At the the study of a defect (r2SCAN, against HSE06's band edges, with one trapped carrier's self-interaction removed) level, magnesium-site lithium in CaIrO3-type MgGeO3 shows a defect formation energy E_f (EF at midgap, most favorable chemical potentials) of -0.01 eV and a ΔHf of the defect at EF = E_VBM + Eg/2 on its energetically preferred site, in its most favorable growth limit of -0.01 eV.
At the r2SCAN level, HfVSi in P4/nmm, #129 shows a shear modulus of 80 GPa and an elastic modulus (E) of 207 GPa.
According to RPBE, Au5Sn2 in C2/c (remark: +1.14 eV and +0.76 eV on other faces) has a RPBE adsorption energy of O relative to that of OH of 0.96 eV.
At the a hydrogen-like model (on r2SCAN+rVV10's band mass) level, an antimony vacancy in Ba3PdSb2 in Pnma, #62 (remark: a hydrogen-like estimate) shows a depth of the defect donor level from the conduction band edge (HSE06 hybrid functional) of 0.03 eV.
According to r2SCAN, LiCr2B6 in P6/mmm, #191 has a shear modulus of 134 GPa and an elastic modulus (E) of 316 GPa.
According to r2SCAN, ordered YTe0.5S0.5 in R3m, #160 has a B0 of 79 GPa.
According to r2SCAN, Lu2HgO4 in C2/m, #12 has an atomic volume of 14.0 Å3/atom.
At the HSE06, as a correction to r2SCAN+rVV10 level, a (010)-oriented surface of LiAlTeSe in Cc, #9 (atoms: as cut) shows an E_vac − E_VBM (HSE06) of 5.79 eV and a HSE06 electron affinity of 2.62 eV.
At the RPBE level, a (101)-oriented surface of ScNiB2 in Pnma, #62 (slab: large) shows a hydrogen adsorption energy calculated with the RPBE functional of -0.97 eV, a sulfur adsorption energy calculated with the RPBE functional of -2.079 eV and a ΔE_H* − ΔE_S* (RPBE) of 1.10 eV.
At the HSE06 level, Sr4TmO(BO3)3 in Cm, #8 (remark: 4f levels left out) shows a theoretical Eg (direct) of 5.90 eV.
At the HSE06 level, Bi2O2(TeO3) in Aem2 shows a theoretical Eg (direct) of 3.36 eV. In experiments on it, the band gap is 3.21 eV.
At the HSE06 level, γ-CuMoO4 shows an atomic volume of 13.1 Å3/atom. Measurements on it find a volume of 12.68 Å³/atom (diffraction).
According to r2SCAN, a (221)-oriented surface of Lu2Au2Sn in P4/mbm, #127 has an E_vac − EF of 3.70 eV.
According to r2SCAN+U, a (01-12)-oriented surface of Al4V2O9 in P-3c1, #165 has a CO adsorption energy at a metal or metalloid cation site of -0.96 eV.
At the HSE06 level, In3Te in Imma, #74 shows a theoretical electronic band gap of 0.00 eV.
According to r2SCAN+D4, the (012) surface of TaS5 in P21/m has a γ_surf of 0.12 J/m².